Crystal & Space group & Case & Method & Remark & Volume [Å³ per atom] & expt. \\
\hline
Ba3Cd2P4 & C2/m & - & PET-OMat-S (machine-learned potential) & - & 27.2 & - \\
orthorhombic Fr$_3$RbCu$_4$ & Pmmm, orthorhombic & +1% biaxial strain parallel to (001) & r2SCAN & - & 40.6 & - \\
orthorhombic Ba$_2$HfSnS$_6$ & Pmn2$_1$, orthorhombic & - & PBEsol & - & 24.8 & - \\
triclinic C$_{10}$H$_{10}$Br$_2$N$_2$ & P-1, triclinic & external pressure of 2 GPa & rVV10 & - & 10.4 & - \\
monoclinic La$_2$Mo$_2$C$_3$ & C2/m, monoclinic & -1.5% biaxial strain parallel to (100) & PBEsol & - & 15.7 & - \\
HfFeH & Pmma & - & r2SCAN & - & 11.3 & - \\
trigonal ZrSnSe$_2$Te$_2$ & P-3m1, trigonal & - & r2SCAN+D3(BJ) & - & 29.2 & - \\
Cr2Ru & Fd-3m & - & PET-OMat-S (machine-learned potential) & - & 12.3 & - \\
orthorhombic Mn$_5$CuGe$_2$ & Amm2, orthorhombic & under uniaxial strain of -2% in the [010] direction & MACE-MPA-0 (machine-learned potential) & - & 12.3 & - \\
monoclinic Ca$_2$Au$_2$Ga$_3$Al & Cm, monoclinic & external pressure of 8 GPa & PBEsol & - & 17.8 & - \\
triclinic Ba$_2$Cu$_2$Cd$_2$Te$_5$ & P1, triclinic & external pressure of 1.5 GPa & PBEsol & - & 29.0 & - \\
BaLaTi2C5 & P4/mmm & - & SevenNet-l3i5 (machine-learned potential) & - & 16.0 & - \\
Cr3Si-type Nb$_3$Si & - & -1.2% biaxial strain parallel to (111) & r2SCAN & - & 16.3 & unstrained Nb3Si (Pm-3m): volume = 18.79 Å³/atom (diffraction) \\
YbPt5 & P6/mmm & - & MACE-MPA-0 (machine-learned potential) & - & 18.5 & - \\
monoclinic Fe$_2$CoNi$_3$ & P2/m, monoclinic & - & PET-OMat-S (machine-learned potential) & - & 11.1 & - \\
trigonal In$_3$Se$_2$S & P3m1, trigonal & - & rev-vdW-DF2 & - & 28.7 & - \\
tetragonal BaCrS$_2$ & P4/nmm, tetragonal & - & MACE-MPA-0 (machine-learned potential) & - & 24.7 & - \\
monoclinic In$_3$AlGaP$_2$As$_3$ & Pm, monoclinic & under uniaxial strain of -2.4% in the [001] direction & PBEsol & - & 24.6 & - \\
KO & Cmce & - & HSE06 & - & 19.2 & volume = 19.10 Å³/atom (diffraction) \\
trigonal ScBiGa$_2$O$_6$ & P-3, trigonal & - & MACE-MPA-0 (machine-learned potential) & - & 12.4 & - \\
rhombohedral Ba$_2$N & R-3m, rhombohedral & - & HSE06+D3(BJ) & - & 33.0 & volume = 35.03 Å³/atom (293 K, diffraction) \\
ZrPtPb & F-43m & - & vdW-DF3-opt2 & - & 22.4 & - \\
rhombohedral In$_4$NPSb$_2$ & R3m, rhombohedral & -3% biaxial strain parallel to (0001) & PBEsol & - & 26.0 & - \\
orthorhombic LaRuC$_2$ & Amm2, orthorhombic & - & PBEsol & - & 14.8 & - \\
cubic LaAlF$_6$ & Fm-3m, cubic & under uniaxial strain of +1% in the [110] direction & r2SCAN & - & 17.8 & - \\
orthorhombic Zr$_4$InBi & Cmmm, orthorhombic & +3% biaxial strain parallel to (100) & PBEsol & - & 23.1 & - \\
orthorhombic Ga$_4$Al$_3$N$_3$As$_4$ & Imm2, orthorhombic & +1% biaxial strain parallel to (010) & PBEsol & - & 17.1 & - \\
BaInCuS3 & Cmcm & - & LDA & - & 21.0 & - \\
orthorhombic CuO & Cmce, orthorhombic & - & MACE-MPA-0 (machine-learned potential) & doubtful: it relaxed to a cell whose proportions differ from the given one's by over 8% & 11.2 & CuO (C2/c): volume = 10.13 Å³/atom (diffraction) \\
tetragonal Ta$_4$N$_3$ & I4/mmm, tetragonal & - & PET-MAD-S 1.6 (machine-learned potential) & - & 11.8 & - \\
orthorhombic Ag$_2$CdGeS$_2$Se$_2$ & Fmm2, orthorhombic & - & SevenNet-0 (machine-learned potential) & - & 25.6 & - \\
tetragonal Ir$_3$RuCu$_2$ & P4mm, tetragonal & - & PBEsol & - & 13.1 & - \\